Q: What does G0W0 from r2SCAN give for Al7AsTe16O44 (P1) (start: r²SCAN)?
A: The smallest direct quasiparticle gap from G0W0 on top of r2SCAN is 4.58 eV and the r2SCAN-based G0W0 direct–fundamental gap difference is 0.05 eV.

Q: What does r²SCAN give for the (111) facet of calcium cobalt carbide Ca3CoC4 (C2/m) (no spin)?
A: The electron work function is 2.74 eV.

Task: estimate the r²SCAN result for the (301) facet of hafnium zirconium nitride HfZr4N (C2/c).
Answer: electron work function 3.14 eV

Q: What does r²SCAN give for the (112) facet of lanthanum palladium gallium germanide La2Pd4GaGe3 (P-4m2)?
A: The electron work function is 3.77 eV.

Task: estimate the HSE06 result for the copper zinc aluminum sulfide CuZn2AlS4 (I-42m).
Answer: calculated band gap 3.14 eV

Q: What does r²SCAN give for Ag2MoO4 (P-1)?
A: The calculated band gap is 1.71 eV.
As measured, Ag2MoO4 (Fd-3m) has an optical gap of 3.38 eV (the highest of five samples, the lowest being 3.30 eV, at an unstated temperature, by diffuse reflectance, on a powder).

Q: What does r2SCANh give for Cu12OsO16P3 (Cm)?
A: The maximum atomic magnetic moment μ_max is 0.38 Bohr magnetons, the magnetization is 0.00 T and the magnetic energy difference ΔE = E_other − E_FM (lowest-energy other order) is -3 meV per magnetic atom.

Q: What does B3LYP give for In8PtBi8Sr7Ba8O48 (P1)?
A: The volume is 15.2 Å³/atom.

Q: What does r²SCAN give for the (101) facet of bismuth copper oxide BiCu2O4 (I41/a)?
A: The surface formation energy is 1.00 J m⁻².

Task: estimate the r²SCAN result for the yttrium bismuth oxide YBi3O6 (Pa-3).
Answer: formation energy from the elements -1.86 eV/atom

Task: estimate the r²SCAN result for the Ti-Zn-Ga compound Ti5ZnGa3 (P63/mcm).
Answer: magnetization M 0.00 μ_B/atom

Task: estimate the r2SCAN+rVV10 result for the (111) facet of Ti-Cu-Ga compound TiCuGa2 (P4/mmm).
Answer: surface formation energy 1.93 J m⁻²

Task: estimate the r²SCAN result for an O interstitial in niobium germanide NbGe (P213).
Answer: volume change on inserting one O atom 8.7 Å3 and ΔM_tot of the cell on adding one O atom 0.00 Bohr magnetons

Task: estimate the r²SCAN result for a neutral Ga vacancy in Ga2Te3 (Cc).
Answer: ΔM_tot per vacancy 0.64 Bohr magnetons

Q: What does r2SCAN+rVV10 give for a N interstitial in Nd3SbTe2 (Immm) (remark: 4f moments left out)?
A: The binding energy E_b of one inserted N atom is 1.03 eV, the volume change on inserting one N atom is 15.4 Å3 and the ΔM_tot of the cell on adding one N atom is 0.00 Bohr magnetons.

Task: estimate the r²SCAN result for interstitial N in Ca2ScO3 (Immm) (remark: with the framework broken).
Answer: binding energy E_b of one inserted N atom 1.60 eV